crystal & space group & system & functional & remark & result & experiment \\
\hline
LiGe3AsTe5 & Cm & - & optB86b-vdW & - & ρ 5.90 g/cc; E$_{compound}$ − E$_{competing}$ phases 15 meV per atom & - \\
SnZrSrBaO$_6$ & F$\bar{4}$3m & - & r²SCAN & - & B$_0$ 165 GPa & - \\
Sn$_3$NiAg$_8$Te$_4$S$_8$ & Cm & - & r2SCAN+rVV10 & - & site magnetic moment (max.) 1.14 μ_B; saturation magnetization 0.00 T; magnitude of the spin polarisation P at the Fermi energy 0.00 %; energetic preference for ferromagnetism over the lowest-lying alternative ordering -31 meV per magnetic atom & - \\
defect chalcopyrite ZnGa2S4 & I-4 & (101) surface & r²SCAN & may be polar & surface energy 0.59 J/m^2 & - \\
Sn$_4$TiO$_{10}$ & P$\bar{1}$ & - & HSE06 & - & computed band gap 3.78 eV & - \\
Cu$_2$KSe$_2$ & I4/mmm & - & r²SCAN & - & net magnetic moment μ 0.00 μB per atom & - \\
K3SbSe4 & R3c & - & r²SCAN & - & interband spacing to the next-higher band at the electron band edge 0.20 eV; smallest energy separation to the next band among states near the valence band maximum 0.00 eV; hole effective mass in the lightest direction 1.36 m₀; largest principal effective mass of holes 2.04 m₀; depth of the highest opposite-spin valence state below the valence band maximum 0.00 eV; splitting between the top two valence bands at the VBM 0.00 eV & - \\
forsterite (magnesium orthosilicate) & Pnma & - & PBEsol & - & average volume per atom 10.4 Å3/atom & volume 10.37 Å³/atom (diffraction) \\
triclinic tin(II) diphosphate & - & - & r²SCAN & - & computed band gap 3.78 eV & - \\
BaAg & Pnma & - & r²SCAN & - & average energy of a set of vacancies 0.96 eV & - \\
AlMgCa(110) & Imma & - & r²SCAN & - & surface energy 0.85 J/m^2 & - \\
ordered CdTe$_{0.8}$Se$_{0.2}$ & P3m1 & Be interstitial & r2SCAN+rVV10 & with one Cd atom pushed out of its site & ΔV on adding one Be atom -0.1 Å3 & - \\
ThTl$_4$Te$_4$(20$\bar{1}$) & C2/m & - & r²SCAN & - & surface energy 0.10 J/m^2 & - \\
NbPt3 & Pmmn & (001) surface & r2SCAN+rVV10 & - & surface energy 2.33 J/m^2 & - \\
Ti$_4$C$_3$Bi & P6$_3$/mmc & - & r²SCAN & - & computed band gap 0.00 eV & - \\
YbNaS$_2$ & R$\bar{3}$m & - & r2SCAN+rVV10 & - & net magnetic moment μ 0.00 μB per atom & saturation moment per atom 0.4 μB (in a saturating field, in the basal plane, high-field magnetization) \\